* BaMnGe (space group P4/nmm), -2.4% biaxial strain in the (001) plane: DFT (PBE) density of states N(E) averaged over approximately E_F ± 0.2 eV 0.589 states/eV per atom, largest atomic spin magnetic moment 3.318 μB, energy difference ΔE with respect to the unstrained lattice 5.169 meV per atom, mean biaxial stress (tension positive) -1.082 GPa; vs experiment: unstrained BaMnGe (P4/nmm): ordered moment = 3.7 μB (for Mn, by neutron diffraction)
* CoRhFe2 (space group Cmmm): DFT (PBEsol) density of states N(E) averaged over approximately E_F ± 0.2 eV 0.950 states/eV per atom, spin polarisation in the vicinity of the Fermi level -61.60 %, largest atomic spin magnetic moment 2.894 μB
* TiSTe, atomically thin sheet, in-plane uniaxial ε = -1.5%, ⊥ shortest lattice translation: DFT (PBEsol) density of states N(E) averaged over approximately E_F ± 0.2 eV 0.331 states/eV per atom, energy difference ΔE with respect to the unstrained lattice 1.905 meV per atom, uniaxial stress (tension positive) -0.918 N/m
* rock-salt SiC (space group Fm-3m): DFT (PBEsol) density of states N(E) averaged over approximately E_F ± 0.2 eV 0.141 states/eV per atom, relative energy vs. the R3m polymorph 657.2 meV per atom
* Ni3Sn2Bi2 (space group C2/m): LAK density of states N(E) averaged over approximately E_F ± 0.2 eV 0.419 states/eV per atom
* Sn4Ag2HfCa (space group P4/mmm), uniaxial strain ∥ [110]: -1.5%, transverse dimensions constant: r2SCAN meta-GGA density of states N(E) averaged over approximately E_F ± 0.2 eV 0.375 states/eV per atom
* GeSi3C (space group Cm), +3% biaxial strain in the (001) plane, other dimensions held: GFN1-xTB (tight binding) density of states N(E) averaged over approximately E_F ± 0.2 eV 0.045 states/eV per atom
* ScFeGe (space group P-62m): AM05 density of states N(E) averaged over approximately E_F ± 0.2 eV 1.075 states/eV per atom, spin polarisation in the vicinity of the Fermi level -52.77 %, largest atomic spin magnetic moment 1.933 μB; vs experiment: ordered moment = 0.53 μB (for Fe, at 4 K, by neutron diffraction, on a single crystal)
* ReMo (space group Cmm2), external pressure of 6 GPa: DFT (PBE) density of states N(E) averaged over approximately E_F ± 0.2 eV 0.904 states/eV per atom
* Fe2Ti4O (space group C2/m): PW91 (remark: doubtful) density of states N(E) averaged over approximately E_F ± 0.2 eV 0.922 states/eV per atom
* Al4Cu3Ni (space group P4/mmm), +1.5% biaxial strain in (110), no Poisson relaxation: vdW-DF-C09 density of states N(E) averaged over approximately E_F ± 0.2 eV 0.247 states/eV per atom
* Mo3TaAs4 (space group P-6m2), -1% [0001] uniaxial strain: optB88-vdW density of states N(E) averaged over approximately E_F ± 0.2 eV 0.435 states/eV per atom, energy difference ΔE with respect to the unstrained lattice 1.510 meV per atom, uniaxial stress (tension positive) -2.683 GPa
* Pb2ZrRuO6 (space group P4/mmm): DFT (PBE) density of states N(E) averaged over approximately E_F ± 0.2 eV 0.487 states/eV per atom
* InBi (space group P4/nmm): r2SCAN+rVV10 (remark: doubtful) density of states N(E) averaged over approximately E_F ± 0.2 eV 0.223 states/eV per atom
* YHg (space group Pm-3m), +2% biaxial strain in the (001) plane, other dimensions held: DFT (PBEsol) density of states N(E) averaged over approximately E_F ± 0.2 eV 1.139 states/eV per atom, mean magnitude of the group velocity on the Fermi surface 3.271 10⁵ m/s, energy difference ΔE with respect to the unstrained lattice 9.334 meV per atom, mean biaxial stress (tension positive) 2.940 GPa
* TaFeBa2O6 (space group P4/mmm), -2% (001) biaxial strain: vdW-DF-cx (remark: not the ground state) density of states N(E) averaged over approximately E_F ± 0.2 eV 0.227 states/eV per atom, spin polarisation in the vicinity of the Fermi level -54.27 %, largest atomic spin magnetic moment 3.343 μB